{"compound": "florenskyite (TiFeP)", "method": "r²SCAN", "atomic volume [Å^3/atom]": 12}
{"compound": "CaCoO2", "space_group": "P2_1/m, no. 11", "method": "r²SCAN", "atomic volume [Å^3/atom]": 12}
{"compound": "HfNBr", "space_group": "Pmmn", "method": "r2SCAN+rVV10", "atomic volume [Å^3/atom]": 21, "experiment": "volume = 21.12 Å³/atom (diffraction)"}
{"compound": "Li2BeOF2", "space_group": "R3m", "method": "PBE0", "atomic volume [Å^3/atom]": 8}
{"compound": "Pd2Cu", "space_group": "Immm", "method": "r²SCAN", "atomic volume [Å^3/atom]": 14}
{"compound": "RbMg(CO3)F", "space_group": "P-62m, no. 189", "method": "r²SCAN", "atomic volume [Å^3/atom]": 13, "experiment": "volume = 13.21 Å³/atom (293 K, diffraction)"}
{"compound": "AgHTe", "space_group": "P2_13, no. 198", "method": "r²SCAN", "atomic volume [Å^3/atom]": 27}
{"compound": "TlC4F", "space_group": "P1, no. 1", "method": "r2SCAN+rVV10", "atomic volume [Å^3/atom]": 14}
{"compound": "Rb2Ra2V3F12", "space_group": "P-3m1, no. 164", "method": "r2SCAN+rVV10", "atomic volume [Å^3/atom]": 15}
{"compound": "AgCuS", "space_group": "Pnma, no. 62", "method": "r²SCAN", "atomic volume [Å^3/atom]": 16, "experiment": "AgCuS (Pmc21): volume = 17.58 Å³/atom (13 K, diffraction)"}
{"compound": "NaTlCl2", "space_group": "P63/mmc", "method": "r2SCAN+rVV10", "atomic volume [Å^3/atom]": 26}
{"compound": "NaNiF4", "space_group": "P312", "method": "r2SCAN+U", "atomic volume [Å^3/atom]": 12}
{"compound": "RbIF6", "space_group": "Fm-3m, no. 225", "method": "HSE06", "atomic volume [Å^3/atom]": 28}
{"compound": "LiNiFeF6", "space_group": "Cm, no. 8", "method": "PBE", "atomic volume [Å^3/atom]": 11}
{"compound": "SmSiO2N", "space_group": "P4/mmm, no. 123", "method": "PBE", "atomic volume [Å^3/atom]": 10}
{"compound": "Rb3Gd2O5", "space_group": "P2/m", "method": "r²SCAN", "atomic volume [Å^3/atom]": 18}
{"compound": "SiF3", "space_group": "C2/m, no. 12", "method": "rev-vdW-DF2", "atomic volume [Å^3/atom]": 17}
{"compound": "Ba2CdBi2", "space_group": "Ibam, no. 72", "method": "r2SCAN+rVV10", "atomic volume [Å^3/atom]": 39}
{"compound": "Cs2CdIBr3", "space_group": "Cc, no. 9", "method": "r2SCAN+rVV10", "atomic volume [Å^3/atom]": 42}
{"compound": "Zn3Al", "space_group": "R-3m, no. 166", "method": "r²SCAN", "atomic volume [Å^3/atom]": 15}
{"compound": "NpGa2", "space_group": "P6/mmm, no. 191", "method": "r²SCAN", "atomic volume [Å^3/atom]": 22}
{"compound": "RbLu(SeO4)2", "space_group": "P-3m1, no. 164", "method": "r²SCAN", "atomic volume [Å^3/atom]": 18}
{"compound": "YNi2Al3", "space_group": "P6/mmm, no. 191", "system": "treated as non-magnetic", "method": "PBE", "atomic volume [Å^3/atom]": 16}
{"compound": "SbAsTe4", "space_group": "P2_1, no. 4", "method": "r2SCAN+rVV10", "atomic volume [Å^3/atom]": 32}